DFT results

smithsonite (zinc carbonate) (R-3c, rhombohedral) was studied in PBE, where its mass density equals 4.245 g cm⁻³, its average distance from each atom to its closest neighbor equals 1.468 angstrom, its cell length a equals 4.720 angstrom, its cell length c equals 15.26 angstrom and its average distance from the Zn site to its 6 nearest neighbors equals 2.145 angstrom. Measurements on ZnCO3 (R-3c) find a density of 4.4 g/cm³ (hexagonal, 293 K) and a = 4.653 Å (smithsonite). 15R-silicon carbide (R3m, rhombohedral) (+1.5% (0001) biaxial strain) was studied in PBE+D3, where its theoretical direct band gap equals 3.248 eV. In the lab, unstrained SiC (cubic, F-43m) shows a smallest direct gap of 6.0 eV (300 K). FeCo5Pt6 (Cmmm, orthorhombic) (+1.5% (001) biaxial strain) was studied in PBE, where its volume per atom equals 13.9 A^3/atom. Within rSCAN, HfTi3Si3Ge (Pm) (+3.6% biaxial strain in the (010) plane, other dimensions held) is found to have a mean density of states in a window of roughly ±0.2 eV centred on EF of 0.319 states/eV per atom, a total energy per atom referenced to zero strain of 39.73 meV/atom and an average in-plane stress (σxx + σyy)/2 (tensile > 0) of 10.54 GPa. ordered Cd0.5Zn0.5As2 (F222, orthorhombic) was studied in vdW-DF-cx, where its volume per atom equals 23.7 A^3/atom. IrCu2 (I4/mmm, tetragonal) was studied in PET-OMat-S (machine-learned potential), where its min. optical phonon freq. at Γ (imag. as negative) equals 129.4 1/cm. Within PBE, YIn2AlN4 (Pm, monoclinic) is found to have a mh* (harmonic average over directions) of 1.540 mₑ. ordered CrW0.5Mo0.5N2 (P3m1, trigonal) (14% unlike-species pairs, P3m1 ordering) was studied in MACE-MPA-0 (machine-learned potential), where its bulk modulus equals 374 GPa. Ti4AlC2As (P-6m2, hexagonal) (ε_[1-100] = +2%, uniaxial) was studied in MACE-MPA-0 (machine-learned potential), where its volume per atom equals 13.6 A^3/atom. Within PBEsol, NaCl-type strontia (+2% [001] uniaxial strain, lateral dimensions fixed) is found to have a static dielectric constant of 21.7. In the lab, unstrained SrO (Fm-3m) shows a static permittivity of 13. ordered InSe0.5S0.5 (R3m, rhombohedral) (pressurized to 6 GPa) was studied in PET-OMAD-S+D3(BJ) (machine-learned potential) (remark: without LO-TO splitting), where its ω_max(Γ) equals 301 1/cm. Within rigid-ion Morse (force field), ordered Mg0.5Zn0.5O (P4/mmm, tetragonal) ((001)-plane biaxial strain: +3%, cell clamped out of plane) (remark: without LO-TO splitting) is found to have an ω_max(Γ) of 628 1/cm. Within PET-OMat-S (machine-learned potential), TiCu3Al8 (C222) is found to have a min. optical phonon freq. at Γ (imag. as negative) of -73.63 1/cm. Within PBEsol, TaWC (P3m1, trigonal) is found to have a heat of formation of -0.39 eV per atom. Within LDA (VWN), LaAgSn2O6 (P4/mmm, tetragonal) (pressurized to 8 GPa) is found to have a theoretical direct band gap of 2.050 eV. w-boron nitride (+2% (11-20) biaxial strain) was studied in GW (G₀W₀@LDA), where its theoretical band gap equals 6.97 eV. In the lab, unstrained BN (P63/mmc) shows an optical gap of 5.96 eV (luminescence excitation). Within PBEsol, NbV2MoS6 (R3, rhombohedral) is found to have a heat of formation of -0.96 eV per atom. Within LDA, orthorhombic GeS (Pnma) is found to have an electron band mass of 0.19 mₑ. Within PET-OMat-S+D3(BJ) (machine-learned potential), ordered WS0.25Se1.5Te0.25 (Cm, monoclinic) (-1.5% (100) biaxial strain) is found to have a volume per atom of 19.9 A^3/atom. HfCoPtSi2 (I-4m2, tetragonal) was studied in SevenNet-0 (machine-learned potential), where its min. optical phonon freq. at Γ (imag. as negative) equals 80.21 1/cm. CuSnO2 (P4/nmm, tetragonal) was studied in MACE-MPA-0 (machine-learned potential), where its bulk modulus equals 58 GPa. A two-dimensional (2D) nanosheet of TaWSe4 was studied in r2SCAN, where its workfunction equals 5.60 eV. Within optB88-vdW, a two-dimensional (2D) nanosheet of ordered W0.5Mo0.5S1.25Se0.75 (in-plane uniaxial ε = +3.6%, ⊥ shortest lattice translation) (remark: doubtful) is found to have an electron affinity χ of 3.99 eV. Ba2BiTaO6 (P4/mmm, tetragonal) was studied in LDA, where its heat of formation equals -2.82 eV per atom.